cesium tantalum oxide Cs$_3$TaO$_4$ (I$\bar{4}$2m, No. 121); HSE06; length of lattice vector a: 6.210 Å; c lattice constant: 11.57 Å; density ρ: 4.790 g/cm3; average nearest-neighbour interatomic distance: 2.277 Å; minimum interatomic distance: 1.857 Å
scandium selenide Sc$_2$Se$_3$ (R$\bar{3}$, No. 148), Sn replacing Sc (site 3 of 3), 1 out of 16; r2SCAN; total spin magnetic moment of the cell: 0.998 Bohr magnetons; largest local spin magnetic moment μ$_{spin}$: 0.185 Bohr magnetons
Be$_{17}$Ta$_2$ intermetallic (R$\bar{3}$m, No. 166), neutral Ta vacancy defect, supercell of 38 atoms; HSE06; near-Fermi-level density of states (DOS, window half-width ≈ 0.4 eV): 0.149 states/eV per atom
ordered Sc$_5$Sb$_{1.5}$As$_{1.5}$ (P$\bar{6}$2m, No. 189); mBEEF; near-Fermi-level density of states (DOS, window half-width ≈ 0.4 eV): 0.746 states/eV per atom
MgZr$_3$ intermetallic (Fmmm, No. 69); OFR2; near-Fermi-level density of states (DOS, window half-width ≈ 0.4 eV): 0.983 states/eV per atom
scandium rhodium telluride Sc$_6$RhTe$_2$ (P31m, No. 157), neutral antisite Sc on the Te sublattice, supercell of 27 atoms; mBEEF; near-Fermi-level density of states (DOS, window half-width ≈ 0.4 eV): 0.937 states/eV per atom
beryllium zinc sulfide BeZn$_4$S$_5$ (I$\bar{4}$m2, No. 119); PBEsol; length of lattice vector a: 3.704 Å; c lattice constant: 26.45 Å; density ρ: 3.943 g/cm3; average nearest-neighbour interatomic distance: 2.261 Å; minimum interatomic distance: 2.157 Å
scandium hafnium sulfide Sc$_2$HfS$_4$ (Cmmm, No. 65), neutral Sc vacancy defect, supercell of 28 atoms; PBEsol; near-Fermi-level density of states (DOS, window half-width ≈ 0.4 eV): 0.327 states/eV per atom
MgZrAl (P-62m); PET-OMat-S (machine-learned potential); lowest Γ-point phonon frequency excluding acoustic modes (imaginary reported as negative): 117.3 cm^-1
TiMn2O6 (P-31m), (10-10) surface, 16.5 Å film; r2SCAN (remark: not the ground state); net magnetization: 0.7 Bohr magnetons per atom
VRuPtNi intermetallic (Pmmm, No. 47), Nb replacing vanadium, 1 out of 8; r2SCAN+SOC (remark: doubtful: it includes the strain energy of another functional's geometry); energy of substitution: -0.3 eV
chalcopyrite GaAgS$_2$ (I$\bar{4}$2d, No. 122), I replacing S, 1 out of 16; PBEsol; length of lattice vector a: 5.691 Å; c lattice constant: 10.74 Å; ⟨d⟩ from the doped site to its 4 NNs: 2.834 Å; volume change per atom: 3.896 %
Ga$_4$As$_3$Bi (P$\bar{4}$3m, No. 215), Sb replacing Bi, 1 out of 4; r2SCAN+SOC; energy of substitution: -0.7 eV
SrCaZr2O6 (Pmn21); rSCAN; median energy of optical excitations: 8.820 eV
Ta$_7$Mo intermetallic, (100)-oriented film, ~9 Å thick ({110} of the parent cubic lattice); PBEsol; length of lattice vector a: 4.606 Å; unit-cell parameter b: 13.06 Å; average nearest-neighbour interatomic distance: 2.717 Å; vertical distance between the top and bottom atoms: 6.887 Å
Hf$_8$C$_4$N (R$\bar{3}$m, No. 166); HISS; V/N: 15 Å^3/atom
CuBi intermetallic, two-dimensional crystal; HSE06 (remark: doubtful); work function φ: 4.0 eV
ordered Ga$_{0.5}$Al$_{0.5}$As (P$\bar{3}$m1, No. 164), Zn replacing Ga, 1 out of 9; PBEsol; energy of substitution: 0.2 eV
Hf$_2$GeSiO$_8$ (C2, No. 5), neutral Hf vacancy defect (site 2 of 2), 24 atoms per supercell, pure elements as reference; MS2 (remark: doubtful: it includes the strain energy of another functional's geometry); defect formation energy: 18.4 eV
GeHfBr$_6$ (C2/m, No. 12); HSE06; theoretical band gap E$_g$: 3.1 eV
hafnium titanium nitride Hf$_5$TiN$_6$ (P$\bar{6}$m2, No. 187), Zr replacing Hf (site 3 of 3), 1 out of 20; HSE06; energy of substitution: -0.1 eV
nickel germanide Ni$_5$Ge (Cmmm, No. 65), (100) surface, 3.5 Å thick layer; r2SCAN; near-Fermi-level density of states (DOS, window half-width ≈ 0.2 eV): 0.993 states/eV per atom; spin polarisation near the Fermi level: -49.77 %; largest local spin magnetic moment μ$_{spin}$: 0.692 Bohr magnetons
titanium rhodium nitride Ti$_2$RhN (R$\bar{3}$m, No. 166); MACE-MPA-0 (machine-learned potential); G$_{VRH}$: 61.11 GPa; Young's modulus (Voigt–Reuss–Hill average): 164.7 GPa; second-order elastic constant C$_{11}$: 310.5 GPa; second-order elastic constant C$_{12}$: 97.37 GPa; second-order elastic constant C$_{13}$: 123.0 GPa; second-order elastic constant C$_{33}$: 316.1 GPa
potassium silver fluoride KAgF$_3$ (Pnma, No. 62); AM05; near-Fermi-level density of states (DOS, window half-width ≈ 0.4 eV): 0.288 states/eV per atom
ordered Ga$_{0.25}$Al$_{0.75}$N (I$\bar{4}$2m, No. 121), C replacing N, 1 out of 20; r2SCAN; length of lattice vector a: 4.412 Å; c lattice constant: 8.835 Å; ⟨d⟩ from the doped site to its 4 NNs: 1.971 Å; volume change per atom: 0.876 %
Nb$_3$Ti$_3$GeSi$_2$(10$\bar{1}$0) (P$\bar{6}$2m, No. 189), 17.7 Å thick layer; r2SCAN+D3(BJ); work function φ: 4.2 eV
AgCu$_6$ intermetallic (I4/mmm, No. 139), Zn replacing Ag, 1 out of 5; HSE06; energy of substitution: -0.5 eV
Cu$_2$SiSe$_3$ (Cmc2$_1$, No. 36); PBEsol; theoretical direct band gap: 0.575 eV
ordered InTe$_{0.5}$Se$_{0.5}$(11$\bar{2}$0) (R$\bar{3}$m, No. 166), 6.4 Å thick layer; LDA; work function φ: 4.7 eV
kesterite SnZnCu$_2$Se$_4$, Ga replacing Sn, 1 out of 4; vdW-DF-cx (remark: doubtful: it includes the strain energy of another functional's geometry); energy of substitution: -0.6 eV
4H(a)-TaSe$_2$, two-dimensional crystal, 1-layer; rev-vdW-DF2; work function φ: 5.6 eV [measured: TaSe2 (P63/mmc): work function 5.5 eV (film, 4 layers, in-situ ultraviolet photoemission)]
ordered Sn$_{0.1}$Ge$_{0.9}$ (I$\bar{4}$m2, No. 119), Bi replacing Sn, 1 out of 5; r2SCAN; energy of substitution: 1.1 eV